{"formula": "WMoS3Te", "case": "tantalum replacing tungsten in a sheet, 16.7% Ta doping", "xc": "LDA", "remark": "doubtful", "WF [eV]": 6.01}
{"formula": "In", "case": "(10-11) surface slab, t ≈ 12 Å, outermost In atoms replaced with Sn", "xc": "r2SCAN+rVV10", "WF [eV]": 4.29}
{"formula": "TiAl", "sg": "C2/m", "case": "(001) surface, 13.0 Å film", "xc": "GGA-PBEsol", "WF [eV]": 3.85}
{"formula": "Au", "case": "(111) surface slab, t ≈ 7 Å, outermost Au atoms replaced with Pd", "xc": "MS2", "WF [eV]": 5.19}
{"formula": "hexagonal Ni2Ge", "sg": "P6_3/mmc, No. 194", "case": "(10-10)-oriented surface, film thickness 10.3 Å", "xc": "GGA-PBEsol", "WF [eV]": 4.86}
{"formula": "NbSiC2", "case": "(11-20) surface slab, ca. 8 Å thick", "xc": "optB88-vdW", "WF [eV]": 4.27}
{"formula": "tetragonal PrNi2B2C", "sg": "I4/mmm, No. 139", "case": "(100)-oriented surface, film thickness 7.2 Å", "xc": "GGA-PBEsol", "WF [eV]": 3.93}
{"formula": "monoclinic MgIn2Sb", "sg": "Cm, No. 8", "case": "(010)-oriented surface, film thickness 4.1 Å", "xc": "GGA-PBEsol", "WF [eV]": 4.34}
{"formula": "L12 ScPt3", "case": "(111)-oriented surface, film thickness 9.2 Å", "xc": "r²SCAN", "WF [eV]": 4.89}
{"formula": "hexagonal TaSe2", "sg": "P6_3/mmc, No. 194", "case": "isolated sheet, 5-layer-thick film", "xc": "r2SCAN+D3(BJ)-ATM+SOC", "WF [eV]": 5.51, "measured": "TaSe2 (P63/mmc): work function 5.5 eV (film, 4 layers, in-situ ultraviolet photoemission)"}
{"formula": "monoclinic Co3Se4", "sg": "C2/m, No. 12", "case": "(001)-oriented surface, film thickness 5.3 Å", "xc": "LDA", "WF [eV]": 5.02}
{"formula": "B1 InN", "case": "(110)-oriented surface, film thickness 6.6 Å", "xc": "GGA-PBE", "WF [eV]": 4.34}
{"formula": "monoclinic V2TaMoC4", "sg": "C2/m, No. 12", "case": "(010)-oriented surface, film thickness 7.5 Å", "xc": "r²SCAN", "WF [eV]": 4.31}
{"formula": "fluorite-type PtSn2", "case": "(111)-oriented surface, film thickness 11.2 Å", "xc": "AM05", "WF [eV]": 4.10}
{"formula": "monoclinic Ta5VC6", "sg": "C2/m, No. 12", "case": "(100)-oriented surface, film thickness 13.2 Å", "xc": "r²SCAN", "WF [eV]": 3.48}
{"formula": "tetragonal WTiO4", "sg": "I-4m2, No. 119", "case": "(100)-oriented surface, film thickness 5.8 Å", "xc": "WC", "WF [eV]": 4.05}
{"formula": "TaSn3Se8", "case": "sheet", "xc": "GGA-PBEsol", "WF [eV]": 5.55}
{"formula": "monoclinic OsSbSe", "sg": "P2_1/c, No. 14", "case": "(010)-oriented surface, film thickness 9.5 Å", "xc": "GGA-PBE", "WF [eV]": 4.53}
{"formula": "trigonal NiCuSb2", "sg": "P-3m1, No. 164", "case": "(11-20)-oriented surface, film thickness 4.0 Å", "xc": "GGA-PBEsol", "WF [eV]": 4.33}
{"formula": "Ag", "case": "(0001) surface slab, ca. 7 Å thick", "xc": "PBEsol+D3(BJ)", "WF [eV]": 4.67}
{"formula": "rhombohedral AgBiS2", "sg": "R-3m, No. 166", "case": "(11-20)-oriented surface, film thickness 6.0 Å", "xc": "GGA-PBEsol", "WF [eV]": 4.49}
{"formula": "rock-salt SnSe", "sg": "Fm-3m, No. 225", "case": "(110)-oriented surface, film thickness 6.3 Å", "xc": "rev-vdW-DF2", "remark": "doubtful", "WF [eV]": 4.38, "measured": "SnSe (Pnma): work function 3.9 eV"}
{"formula": "B2 CoFe", "case": "(110)-oriented surface, film thickness 4.0 Å", "xc": "LDA", "WF [eV]": 4.91}
{"formula": "trigonal Si2CGe", "sg": "P3m1, No. 156", "case": "(11-20)-oriented surface, film thickness 5.2 Å", "xc": "GGA-PBEsol", "WF [eV]": 5.15}
{"formula": "tetragonal ScNi2Si2", "sg": "I4/mmm, No. 139", "case": "(100)-oriented surface, film thickness 5.7 Å", "xc": "GGA-PBE", "WF [eV]": 4.40}
{"formula": "rhombohedral RbCd4As3", "sg": "R-3m, No. 166", "case": "(11-20)-oriented surface, film thickness 11.2 Å", "xc": "GGA-PBEsol", "WF [eV]": 4.12}
{"formula": "NiFe", "case": "(001) surface slab, ~9 Å thick ({110} of the parent cubic lattice)", "xc": "LDA", "WF [eV]": 4.63}
{"formula": "hexagonal ReFe3", "sg": "P6_3/mmc, No. 194", "case": "(0001)-oriented surface, film thickness 10.0 Å", "xc": "r²SCAN", "remark": "doubtful", "WF [eV]": 5.20}
{"formula": "WC-type NbN", "sg": "P-6m2", "case": "(11-20) surface, 11.8 Å film", "xc": "LDA", "WF [eV]": 3.92, "measured": "NbN (phase not stated): work function 3.92 eV"}
{"formula": "TiCoSi", "sg": "Pnma", "case": "(001) surface, 13.8 Å film", "xc": "GGA-PBE", "WF [eV]": 3.74}
{"formula": "rhombohedral CoPd", "sg": "R-3m, No. 166", "case": "(10-10)-oriented surface, film thickness 4.6 Å", "xc": "GGA-PBE", "WF [eV]": 4.52}
{"formula": "monoclinic NbWSi4", "sg": "P2_1/m, No. 11", "case": "(010)-oriented surface, film thickness 9.1 Å", "xc": "GGA-PBEsol", "WF [eV]": 4.17}